DFT results

| Crystal | Space group | System | Theory | Result | experimental value |
|---|---|---|---|---|---|
| NbSbBr | No. 187 | - | rev-vdW-DF2 | unit-cell parameter a 3.301 Å; unit-cell edge length c 14.96 Å; mass density 6.928 g/cm3; average nearest-neighbour interatomic distance 2.792 Å; min. Br–1NN distance 2.681 Å; distance from Br to its farthest first-shell neighbor 2.681 Å | - |
| W2MoO9 | No. 65 | - | DFT-PBE | unit-cell parameter a 7.445 Å; unit-cell edge length b 12.87 Å; unit-cell edge length c 3.823 Å; mass density 5.509 g/cm3; average nearest-neighbour interatomic distance 1.912 Å; min. W–1NN distance 1.911 Å | - |
| BaCrSi2O7 | Cmcm | - | PBE+U | unit-cell parameter a 5.420 Å; unit-cell edge length b 15.45 Å; unit-cell edge length c 7.162 Å | - |
| BiSbSTe2 | - | sheet | DFT-PBE | unit-cell parameter a 4.251 Å; average nearest-neighbour interatomic distance 2.951 Å; height difference Δz between the highest and lowest atoms 7.230 Å | - |
| δ-MoN | No. 186 | - | DFT-r2SCAN | unit-cell parameter a 5.749 Å; unit-cell edge length c 5.640 Å; mass density 9.049 g/cm3; average nearest-neighbour interatomic distance 2.143 Å; min. Mo–1NN distance 2.129 Å; distance from Mo to its farthest first-shell neighbor 2.224 Å | a = 5.725, c = 5.608 Å (hexagonal, superstructure cell with doubled axes); MoN (hexagonal): density = 9.2 g/cm³ (298 K) |
| BaVSe3 | P63/mmc | no spin | DFT (LDA) | unit-cell parameter a 6.860 Å; unit-cell edge length c 5.605 Å; mass density 6.182 g/cm3; average nearest-neighbour interatomic distance 2.657 Å | BaVSe3 (P63/mmc): a = 6.999, c = 5.862 Å (295 K) |
| Hf2TiSe6 | - | sheet, -1% uniaxial strain along a shortest lattice vector | DFT-r2SCAN | unit-cell parameter a 3.671 Å; unit-cell edge length b 19.28 Å; average nearest-neighbour interatomic distance 2.611 Å; height difference Δz between the highest and lowest atoms 3.158 Å; min. Hf–1NN distance 2.645 Å; distance from Hf to its farthest first-shell neighbor 2.685 Å | - |
| ZrMoC2 | R-3m | -3.6% uniaxial strain along [0001] | DFT-PBE | unit-cell parameter a 3.219 Å; unit-cell edge length c 15.10 Å; mass density 7.764 g/cm3; average nearest-neighbour interatomic distance 2.224 Å; min. Zr–1NN distance 2.288 Å; distance from Zr to its farthest first-shell neighbor 2.288 Å | - |
| ErSi2 | No. 191 | (0001)-plane biaxial strain: -2% | DFT-PBEsol | unit-cell parameter a 3.945 Å; unit-cell edge length c 3.893 Å; mass density 7.072 g/cm3; average nearest-neighbour interatomic distance 2.517 Å; min. Si–1NN distance 2.277 Å; distance from Si to its farthest first-shell neighbor 2.277 Å | unstrained ErSi2 (P6/mmm): density = 7.31 g/cm³ (X-ray density); unstrained ErSi2 (hexagonal, AlB2 type, P6/mmm): a = 3.799, c = 4.09 Å (Si-deficient, also given as ErSi1.7) |
| SnSeTe | No. 156 | at 2 gigapascals | PBE+D3(BJ) | unit-cell parameter a 4.080 Å; unit-cell edge length c 5.460 Å; mass density 6.863 g/cm3; average nearest-neighbour interatomic distance 2.872 Å; mean distance between the tin site and the 6 closest atoms 2.892 Å | - |
| orthorhombic FeSe | No. 67 | (001)-plane biaxial strain: +1.5% | rVV10 | unit-cell parameter a 5.296 Å; unit-cell edge length b 5.370 Å; unit-cell edge length c 5.555 Å; mass density 5.669 g/cm3; average nearest-neighbour interatomic distance 2.386 Å; min. Fe–1NN distance 2.386 Å | FeSe (Cmme): a = 5.309, b = 5.331, c = 5.487 Å (50 K, neutron powder diffraction, on the paper's own axes); unstrained FeSe (P4/nmm): density = 6.7 g/cm³ (300 K) |
| NbPtSe4 | P2/m | at 8 GPa | r2SCAN+D3(BJ) | unit-cell parameter a 5.407 Å; unit-cell edge length b 3.562 Å; unit-cell edge length c 6.101 Å; mass density 8.535 g/cm3; average nearest-neighbour interatomic distance 2.517 Å; mean distance between the niobium site and the 6 closest atoms 2.562 Å | - |
| Sc2AlGaO6 | No. 8 | (010)-plane biaxial strain: +1.2% | DFT-PBE | unit-cell parameter a 12.10 Å; unit-cell edge length b 3.071 Å; unit-cell edge length c 6.485 Å; mass density 4.070 g/cm3; average nearest-neighbour interatomic distance 1.950 Å; min. Ga–1NN distance 1.867 Å | - |
| Ti4Si3Ge | P2/m | at 10 GPa | DFT-PBEsol | unit-cell parameter a 4.076 Å; unit-cell edge length b 3.564 Å; unit-cell edge length c 7.472 Å; mass density 5.330 g/cm3; average nearest-neighbour interatomic distance 2.571 Å | - |
| LiOsO3 | No. 167 | (0001)-plane biaxial strain: -0.75% | DFT-PBE | unit-cell parameter a 5.109 Å; unit-cell edge length c 13.34 Å; mass density 8.104 g/cm3; average nearest-neighbour interatomic distance 1.911 Å; min. O–1NN distance 1.899 Å; distance from O to its farthest first-shell neighbor 1.959 Å | unstrained LiOsO3 (R-3c): a = 5.064, c = 13.211 Å (300 K, neutron powder diffraction) |
| SrMg2N2 | No. 164 | - | DFT-PBE | unit-cell parameter a 3.639 Å; unit-cell edge length c 6.397 Å; mass density 3.717 g/cm3; average nearest-neighbour interatomic distance 2.294 Å; min. N–1NN distance 2.177 Å; distance from N to its farthest first-shell neighbor 2.248 Å | a = 3.622, c = 6.359 Å |
| NaLiNi2O4 | No. 12 | - | DFT-PBE | unit-cell parameter a 10.06 Å; unit-cell edge length b 2.835 Å; mass density 4.613 g/cm3; average nearest-neighbour interatomic distance 1.987 Å; conventional unit cell angle β 97.41 degrees; min. Li–1NN distance 2.182 Å | - |
| InGa5Al2N8 | No. 119 | - | DFT-PBEsol | unit-cell parameter a 6.406 Å; unit-cell edge length c 9.061 Å; mass density 5.623 g/cm3; average nearest-neighbour interatomic distance 1.926 Å; min. N–1NN distance 1.882 Å; distance from N to its farthest first-shell neighbor 2.089 Å | - |
| Fe3Co2Ni | No. 123 | - | DFT-PBE | unit-cell parameter a 2.883 Å; unit-cell edge length c 8.360 Å; mass density 8.220 g/cm3; average nearest-neighbour interatomic distance 2.464 Å; min. Ni–1NN distance 2.470 Å; distance from Ni to its farthest first-shell neighbor 2.883 Å | - |
| In2TeS | No. 40 | - | DFT (LDA) | unit-cell parameter a 6.707 Å; unit-cell edge length b 11.36 Å; unit-cell edge length c 11.21 Å; mass density 6.052 g/cm3; average nearest-neighbour interatomic distance 2.752 Å; min. In–1NN distance 2.479 Å | - |
| SnPtS2Se2 | P3m1 | - | PBE+D3(BJ) | unit-cell parameter a 3.697 Å; unit-cell edge length c 11.03 Å; mass density 6.816 g/cm3; average nearest-neighbour interatomic distance 2.542 Å | - |
| wurtzite InAs | P63mc | - | DFT-PBE | unit-cell parameter a 4.360 Å; unit-cell edge length c 7.163 Å; mass density 5.343 g/cm3; average nearest-neighbour interatomic distance 2.673 Å | a = 4.274 Å (wurtzite); InAs (phase not stated): density = 5.67 g/cm³ (single crystal, 4 K) |
| InGaS2 | No. 160 | - | PBE+D3(BJ) | unit-cell parameter a 3.723 Å; unit-cell edge length c 23.63 Å; mass density 4.367 g/cm3; average nearest-neighbour interatomic distance 2.441 Å; min. Ga–1NN distance 2.382 Å; distance from Ga to its farthest first-shell neighbor 2.625 Å | - |
| SrPb3 | No. 221 | - | DFT-r2SCAN | unit-cell parameter a 5.010 Å; mass density 9.367 g/cm3; average nearest-neighbour interatomic distance 3.542 Å; min. Pb–1NN distance 3.542 Å; distance from Pb to its farthest first-shell neighbor 3.542 Å | - |
| WC-type MoP | - | - | DFT-PBEsol | unit-cell parameter a 3.209 Å; unit-cell edge length c 3.172 Å; mass density 7.450 g/cm3; average nearest-neighbour interatomic distance 2.439 Å | a = 3.23, c = 3.2 Å (WC type), density = 7.34 g/cm³ (hexagonal, 298 K) |
| W3ReS8 | P-6m2 | at 1.5 GPa | rVV10 | unit-cell parameter a 3.206 Å; unit-cell edge length c 24.32 Å; mass density 7.627 g/cm3; average nearest-neighbour interatomic distance 2.432 Å | - |
| Y12Co6In | No. 204 | - | DFT-PBE | unit-cell parameter a 9.688 Å | - |
| BiFeO3 | R3c | spins ferromagnetic | DFT-PBEsol | unit-cell parameter a 5.478 Å; unit-cell edge length c 13.45 Å; mass density 8.914 g/cm3; average nearest-neighbour interatomic distance 2.035 Å | BiFeO3 (R3c): a = 5.571, c = 13.872 Å (ceramic, 298 K, XRD Rietveld refinement), density = 8.37 g/cm³ |
| Nb2CN | No. 156 | uniaxial [1-100] strain of +1.2% | DFT-PBEsol | unit-cell parameter a 3.287 Å; unit-cell edge length c 5.768 Å; mass density 6.584 g/cm3; average nearest-neighbour interatomic distance 2.018 Å; min. N–1NN distance 2.015 Å; distance from N to its farthest first-shell neighbor 2.086 Å | - |
| Ta6V3Ni3C2 | No. 44 | - | DFT-PBE | unit-cell parameter a 8.138 Å; unit-cell edge length b 8.164 Å; unit-cell edge length c 11.55 Å | - |
| W3MoS6Te2 | Pm | - | r2SCAN+D3(BJ) | unit-cell parameter a 5.607 Å; unit-cell edge length b 3.259 Å; unit-cell edge length c 13.14 Å; mass density 7.579 g/cm3; average nearest-neighbour interatomic distance 2.450 Å; conventional unit cell angle β 92.27 degrees | - |
| Te | No. 221 | at 2 gigapascals | DFT-PBEsol | unit-cell parameter a 3.112 Å; mass density 7.033 g/cm3; average nearest-neighbour interatomic distance 3.112 Å; min. Te–1NN distance 3.112 Å; distance from Te to its farthest first-shell neighbor 3.112 Å; ΔV/V_0 -3.062 % | Te (A8, P3121) at ambient pressure: density = 6.23 g/cm³ (X-ray) |